Simulation summary

PbCdTe2 (space group Cm) / PET-OMAD-S (machine-learned potential) / V/N: 30.0 Å3/atom
cinnabar (HgS) (space group P3221) / PBE+D3(BJ) / V/N: 23.4 Å3/atom [measured: volume 23.55 Å³/atom (diffraction)]
NaLi7O4 (space group Cm), +1% biaxial strain in the (010) plane / SevenNet-l3i5+D3(BJ) (machine-learned potential) / V/N: 8.8 Å3/atom
LiFeN (space group P63mc) / PBEsol / V/N: 10.5 Å3/atom
PtTl4 (space group Im-3m, #229) / PBE / V/N: 30.8 Å3/atom
hcp silver / PBE / V/N: 17.9 Å3/atom [measured: volume 17.81 Å³/atom (diffraction)]
ZrSSe (space group P21/m) / PBE+D3(BJ) / V/N: 23.1 Å3/atom
L12 Ni3Fe, +1.6% biaxial strain parallel to (110) / SevenNet-l3i5 (machine-learned potential) / V/N: 11.3 Å3/atom [measured: unstrained Ni3Fe (Pm-3m): volume 11.14 Å³/atom (diffraction)]
La2RuAlO6 (space group R-3, #148), uniaxial [0001] strain of -1% / SevenNet-l3i5 (machine-learned potential) / V/N: 11.9 Å3/atom
4H-silicon carbide (space group P63mc, #186), -0.8% biaxial strain parallel to (0001) / PBEsol+D3(BJ) / V/N: 10.2 Å3/atom [measured: unstrained SiC (R3m): volume 10.33 Å³/atom (diffraction)]
CdZnO2 (space group P-6m2, #187) / MACE-MPA-0 (machine-learned potential) / V/N: 14.2 Å3/atom
Y3ScIn2N6 (space group Pmmm, #47), +3% biaxial strain parallel to (001) / PBEsol / V/N: 13.9 Å3/atom
rock salt zirconium monoarsenide / PBE / V/N: 20.5 Å3/atom [measured: ZrAs (P63/mmc): volume 20.16 Å³/atom (diffraction)]
HfVO4 (space group Cmmm) / PBEsol / V/N: 11.0 Å3/atom
InVO4 (space group I41/a), -0.75% uniaxial strain along [110] / MACE-MPA-0 (machine-learned potential) / V/N: 11.4 Å3/atom [measured: unstrained InVO4 (Cmcm): volume 13.53 Å³/atom (diffraction)]
Sr3V2O8 (strontium orthovanadate) (space group R-3m, #166) / PBE+U / V/N: 14.7 Å3/atom [measured: volume 14.10 Å³/atom (diffraction)]
wurtzite magnesium oxide (space group P63mc, #186), uniaxial [0001] strain of +2.4% / r2SCAN / V/N: 11.9 Å3/atom [measured: unstrained MgO (Fm-3m): volume 9.34 Å³/atom (diffraction)]
Al2PBr (space group P-6m2), at 4 GPa / rev-vdW-DF2 / V/N: 23.3 Å3/atom
Fe3Co3Si2 (space group R3m), +1% biaxial strain in the (0001) plane / MACE-MPA-0 (machine-learned potential) / V/N: 11.2 Å3/atom
MgCdTe2 (space group P3m1, #156) / PBE / V/N: 35.4 Å3/atom
SiO2 (space group P6222) / PBEsol / V/N: 13.8 Å3/atom [measured: volume 13.23 Å³/atom (diffraction)]
LaFeNi4 (space group P-6m2, #187) / CHGNet 0.3.0 (machine-learned potential) / V/N: 14.5 Å3/atom
SnGe2SiO8 (space group C2/m, #12) / MACE-MPA-0 (machine-learned potential) / V/N: 9.9 Å3/atom
InAlO3 (space group C2/m, #12) / MACE-MPA-0 (machine-learned potential) / V/N: 11.2 Å3/atom